Calculated properties

crystal  space group  case  theory  average volume per atom [Å^3/atom]  measured
Ca5Pd6Ge6  Im-3m  -  r2SCAN meta-GGA  19.9  volume 19.88 Å³/atom (293 K, diffraction)
thallium bismuth selenide  R$\bar{3}$m  -  r2SCAN+rVV10  29.5  -
BRh$_{6}$U$_{2}$  Fm$\bar{3}$m  non-spin-polarized  r2SCAN meta-GGA  15.0  -
TiMnPt  P21/m  -  r2SCAN meta-GGA  15.5  -
LiEu2Si3  C2/m  -  r2SCAN meta-GGA  21.7  -
BaEuO$_{6}$Sn$_{2}$  Cmmm  -  r2SCAN meta-GGA  13.8  -
lithium disilicate  Ccc2  -  DFT (PBE)  11.7  volume 11.23 Å³/atom (293 K, diffraction)
BiNa$_{2}$Pt  F$\bar{4}$3m  -  r2SCAN meta-GGA  20.7  -
Zr2FeCoSb2  I-42d  -  DFT (PBE)  19.2  -
strontium monosilicide  P2$_{1}$/c  -  r2SCAN meta-GGA  27.5  SrSi (Cmcm): volume 27.64 Å³/atom (diffraction)
F$_{6}$GaKTl$_{2}$  C2/m  -  r2SCAN+rVV10  16.6  -
fluorite-type scandium dihydride  Fm$\bar{3}$m  -  DFT (PBE)  9.1  volume 9.12 Å³/atom (diffraction)
AsHgLaO  P4/nmm  -  DFT (PBE)  21.2  -
B$_{4}$Ir$_{3}$Ru  P6$_{3}$/mmc  -  r2SCAN meta-GGA  10.3  -
C$_{4}$MnN$_{4}$Pt$_{2}$Sr  C2/m  -  r2SCAN meta-GGA  16.5  -
CuORb  Cmcm  -  r2SCAN meta-GGA  23.5  CuORb (I4/m): volume 22.12 Å³/atom (diffraction)
CaLi$_{2}$O$_{7}$Os$_{2}$  I4/mmm  -  r2SCAN meta-GGA  11.0  -
Ba$_{2}$Ge  Fm$\bar{3}$m  -  r2SCAN+rVV10  42.0  Ba2Ge (Pnma): volume 38.42 Å³/atom (diffraction)
Cl$_{2}$Pt$_{4}$Se$_{3}$  C2/c  -  r2SCAN+rVV10  21.7  -
quadruple perovskite AgCu$_{3}$O$_{12}$V$_{4}$  -  -  r2SCAN meta-GGA  9.5  volume 9.64 Å³/atom (300 K, diffraction)
BaMnPSb  P4/nmm  -  r2SCAN meta-GGA  26.9  -
rhodochrosite (manganese carbonate)  -  -  DFT (PBE)  10.5  volume 10.28 Å³/atom (diffraction)
HfSiTa  Pnma  -  DFT (PBE)  17.7  -
Cu$_{2}$Sn$_{2}$Sr  P4/nmm  -  r2SCAN meta-GGA  22.1  -